Computed values

SnGeSe3 in R-3, #148 was studied in rVV10, where its volume equals 26.8 Å³/atom.
Al2Ga3N3O3 in Pmm2, #25 was studied in GGA-PBEsol, where its electron effective mass equals 0.27 m_e.
Within PET-OMat-S (machine-learned potential), YSc3GaN5 in R3m, #160 is found to have a lowest optical phonon at the zone centre (negative if imaginary) of 71.03 cm⁻¹, a mean lattice thermal conductivity at 300 K of 4.865 W/(m K), a lattice thermal conductivity across the c axis at 300 K of 5.885 W/(m K), a lattice thermal conductivity along the c axis at 300 K of 2.827 W/(m K) and a mean lattice thermal conductivity at 300 K with a single isotope of each element of 4.872 W/(m K).
Within HSE06, Hf4IrAu in P4/mmm, #123 is found to have a lowest optical phonon at the zone centre (negative if imaginary) of 63.62 cm⁻¹.
Within r²SCAN, InVO2 in R-3m (+1.5% shear strain between [0001] and [1-100]) is found to have a density of states within about 0.2 eV of the Fermi level of 0.522 states/eV per atom, a mean Fermi velocity of 1.926 10⁵ m/s, a spin polarisation near the Fermi level of 77.98 %, a largest spin moment on one atom of 1.550 μB, an energy relative to the unstrained cell of 0.306 meV/atom and a shear stress of 0.504 GPa.
Within HISS, Co2FeAl in Fm-3m (-1% biaxial strain in the (001) plane) is found to have a density of states within about 0.2 eV of the Fermi level of 0.412 states/eV per atom, a spin polarisation near the Fermi level of -42.11 %, a largest spin moment on one atom of 3.266 μB, an energy relative to the unstrained cell of 9.571 meV/atom and a mean in-plane stress, positive in tension of -3.585 GPa. Experimentally, CoFe0.5Al0.5 (Pm-3m) has an ordered moment of 2.68 μB (film, 10 nm, for Fe, 300 K, XMCD sum rules).
Within HSE06, TlScF6 in R-3, #148 is found to have a calculated band gap of 6.10 eV.
Within GGA-PBEsol, GeSi in Iba2 is found to have a calculated band gap of 0.00 eV. When Si0.5Ge0.5 (alloy, amorphous) is measured, the optical gap is 1.45 eV (film, hydrogenated a-Si,Ge:H, about 50 at.% Ge, glow discharge, Tauc plot).
AlGa3P2Bi2 in C2, #5 was studied in r²SCAN, where its volume equals 25.4 Å³/atom.
Within CHGNet 0.3.0 (machine-learned potential), half-Heusler ErPtBi (biaxially strained by +2% in the (001) plane) is found to have a volume of 25.5 Å³/atom.
rutile-type IrO2 (-1% [110] uniaxial strain) was studied in SevenNet-0 (machine-learned potential), where its volume equals 10.9 Å³/atom. When unstrained IrO2 (P42/mnm) is measured, the volume is 10.68 Å³/atom (diffraction).
SrPbV2O8 in P-3 was studied in PET-OMat-S (machine-learned potential), where its elastic constant C44 equals 4.67 GPa, its Poisson's ratio (Hill average) equals 0.401, its longitudinal speed of sound in a polycrystal equals 4.044 km/s, its transverse speed of sound in a polycrystal equals 1.647 km/s and its elastic Debye temperature equals 216.3 K.
Within LDA, Si3Se4 in Pbam (remark: doubtful: it relaxed to a cell whose proportions differ from the given one's by over 8%; without LO-TO splitting) is found to have a highest zone-center phonon of 385 cm-1.
Within HSE06, Pt2CuGa in Pmmm, #47 is found to have a calculated band gap of 0.00 eV.
Within r²SCAN, In2Si2S3O3 in P1, #1 is found to have a lowest optical phonon at the zone centre (negative if imaginary) of 62.45 cm⁻¹, a mean electronic relative permittivity of 5.380 and a long-wavelength refractive index (mean over directions) of 2.320.
Within r2SCAN+rVV10, cubic antiperovskite Mn3AgN (remark: not the ground state) is found to have a magnetic moment of 2.18 μB/atom.